DFT results

With MACE-MPA-0 (machine-learned potential), we obtain for Hf3Zr2VN6 (P3m1) (+2% biaxial strain in the (0001) plane) an E_strain of 14.56 meV atom⁻¹ and an average in-plane normal stress (+ tensile, − compressive) of 10.14 GPa.
With DFT-PBEsol, we obtain for Cd4PbS3Te2 (Cm, no. 8) an atomic volume of 29.7 Å³/atom.
With DFT-HSE06, we obtain for NpAl3 (Pm-3m, no. 221) (+4.5% [110] uniaxial strain) (remark: not the ground state) a calculated band gap of 0.00 eV.
Calculations on CH3N3O2S (P-1, no. 2) (+3% [001] uniaxial strain) with rVV10 yield an atomic volume of 11.2 Å³/atom. When unstrained CH3N3O2S (P-1) is measured, the volume is 11.45 Å³/atom (120 K, diffraction).
Calculations on TaTi5Co2 (P-4m2) with PET-OMat-S (machine-learned potential) (remark: doubtful: the cell is unstable against strain in DFT) yield a G_Hill of 31.92 GPa, a Young's modulus (Voigt–Reuss–Hill average) of 89.08 GPa, a C11 of 192.6 GPa, a C12 of 109.7 GPa, a C13 of 112.9 GPa and a C33 of 222.6 GPa.
Calculations on Te2Se (P63mc, no. 186) (+3% [0001] uniaxial strain) with HSE06+D3 yield a calculated minimum direct energy gap of 0.991 eV, an E_strain of 1.354 meV atom⁻¹ and a longitudinal stress in uniaxial tension (+) or compression (−) of 0.501 GPa.
With DFT-r2SCAN, we obtain for Pd5PtSn8 (P2/m, no. 10) (sheared by +3.6% between the [001] and [010] axes) an average nearest-neighbor distance ⟨dNN⟩ of 2.704 Å, a d_min(Sn–first shell) of 2.667 Å and a first-shell Sn bond distance (max.) of 3.088 Å.
With HSE12s, we obtain for CsAgBr2 (P4/nmm) a me* of 0.30 m_0.
Calculations on PtNb2Se6 (C2/m, no. 12) with rev-vdW-DF2 yield a density of electronic states g(E) within roughly 0.2 eV on either side of the Fermi level of 0.213 states/eV per atom.
With rev-vdW-DF2, we obtain for tin monoxide (P63mc, no. 186) (cell parameters taken from PbO) a C11 of 32.85 GPa, a C12 of 38.47 GPa, a C13 of 1.64 GPa, a C33 of 13.77 GPa and a C44 of 9.00 GPa.
With PET-OMat-S (machine-learned potential), we obtain for La4BiAs2Te (P-1, no. 2) a G_Hill of 30.64 GPa, a Young's modulus (Voigt–Reuss–Hill average) of 78.04 GPa, a highest Γ-point phonon frequency of the simulation cell of 155.4 cm^-1, a ΔE relative to the P2/m configuration of 32.29 meV atom⁻¹, a ν (Hill average) of 0.274 and a polycrystalline longitudinal sound velocity of 3.845 km/s.
With PET-OMat-S+D3(BJ) (machine-learned potential), we obtain for C5H5BrClN (Pca21) (at 1 GPa) a lowest zone-centre optic mode frequency (negative when imaginary) of 19.81 cm^-1.
Calculations on InGaSTe (R3m, no. 160) with r²SCAN+D3(BJ) yield a harmonic average of the effective mass of holes over crystal directions of 0.306 m_0.
With DFT-PBEsol, we obtain for Zr3Pt2NiSi3 (Imm2, no. 44) a ΔHf of -0.99 eV atom⁻¹.
With DFT-r2SCAN, we obtain for PbVF6 (R-3m) a net magnetic moment μ of 0.12 μ_B/atom.
With vdW-DF-cx, we obtain for BaGa2Al2O7 (R32, no. 155) a calculated minimum direct energy gap of 2.744 eV.
With DFT-PBEsol, we obtain for In2AlGa2P4As (Cm, no. 8) a calculated minimum direct energy gap of 1.040 eV.
With PBEsol+SOC, we obtain for InBN2 (P3m1) a harmonic average of the effective mass of holes over crystal directions of 0.378 m_0.
Calculations on Pd2NiSi4 (C2/m) (-0.8% uniaxial strain along [100]) with DFT-HSE06 yield an atomic volume of 14.6 Å³/atom.
Calculations on Co2HfZr2S8 (C2/m, no. 12) with DFT-r2SCAN (remark: doubtful: a missing or small moment may come from starting with too little spin, or none) yield a density of electronic states g(E) within roughly 0.4 eV on either side of the Fermi level of 0.398 states/eV per atom.
With HSE12, we obtain for WFe2Zn (P4/mmm, no. 123) a calculated band gap of 0.00 eV.
With DFT-HSE06, we obtain for CsKH2Br4 (I422, no. 97) a unit-cell parameter a of 7.653 Å, a lattice constant c of 9.012 Å, a D_calc of 3.106 g/cm³ and an average nearest-neighbor distance ⟨dNN⟩ of 2.190 Å.
With MS0, we obtain for zirconium titanate (I-4m2, no. 119) an atomic volume of 13.0 Å³/atom.
Calculations on Co3Pt2PdNi2 (Pmmm, no. 47) with MS1 yield a R(589 nm) of 65.09 %, a RI at 589 nm of 2.815, a k (589 nm) of 4.207, a RI at 193 nm of 1.229 and a k (193 nm) of 1.756.